DFT results

r²SCAN run on Co2Fe8Si in C2/m finished: E_form = -0.16 eV atom⁻¹
r²SCAN run on AlSr2BaO4F in I4/mcm finished: magnetization M = 0.00 Bohr magnetons per atom
r2SCAN+rVV10 run on Sr3Nb2O8 in R-3m, (10-11) surface finished: surface energy σ = 0.77 J/m2
r²SCAN run on ordered Mg0.8Zn0.2Se in Cmc21 finished: atomic volume = 25.5 Å^3/atom
r2SCAN+rVV10 with independent particles and HSE06's gap, at long wavelengths run on ordered In0.5Al0.5Sb in P-4m2 finished: long-wavelength birefringence in the independent-particle approximation = 0.005, static refractive index in the independent-particle approximation = 3.39
AMSET without the carriers' screening of phonons (r2SCAN's bands fitted to HSE06's, with spin-orbit coupling) run on Ag2GaBS4 in I-4, temperature: 600, bands: hse06, carriers: electrons, doping: 19 finished: thermoelectric power from AMSET for 10¹⁹ electrons/cm³ at 600 K = -203 μV/K, n-type PF_max at 600 K calculated with AMSET = 4.5 μW/(cm K²), peak n-type thermoelectric power factor S²σ at 600 K along the most favorable axis, from AMSET = 4.6 μW/(cm K²), n-type power factor anisotropy at 600 K (AMSET, best-axis peak over worst-axis value at the same doping) = 1.0, peak dimensionless figure of merit for electron carriers at 600 K with an assumed phonon thermal conductivity κph = 0.23
r²SCAN run on Mg7Ga in Fm-3m finished: modulus of rigidity = 21 GPa, modulus of elasticity in tension = 54 GPa
r²SCAN run on Ag2Ca in Imma finished: atomic volume = 23.0 Å^3/atom [experiment: volume 23.05 Å³/atom (diffraction)]
r2SCAN+rVV10 run on (110) In2RuLi surface in Fm-3m finished: work function Φ = 4.31 eV
GGA-PBEsol run on TiNi2 in Fd-3m finished: magnetization M = 0.00 Bohr magnetons per atom
r²SCAN run on (010) SnHf3O8 surface in P-1 finished: surface energy σ = 1.51 J/m2
HSE run on HfNiF6 in Fm-3m finished: atomic volume = 16.1 Å^3/atom
r²SCAN run on (100) BeHg4Se5 surface in I-4 finished: IP = 5.48 eV
r2SCAN+rVV10 run on ordered Hf0.5Zr0.5S3 in Pm finished: energy separation to the next conduction band at the CBM = 0.71 eV, minimum splitting between the top two valence bands near the VBM = 0.00 eV, effective hole mass mh* along the direction of smallest mass = 0.44 mₑ, largest principal effective mass of holes = 4.63 mₑ, splitting between the spin-up and spin-down valence band maxima = 0.00 eV, VB1–VB2 splitting at the VBM = 0.17 eV
r²SCAN run on (001) MgAg2GeS4 surface in I-4 finished: surface energy σ = 0.56 J/m2
r²SCAN run on ordered MgSiSb1.5P0.5 in C2 finished: magnetization M = 0.00 Bohr magnetons per atom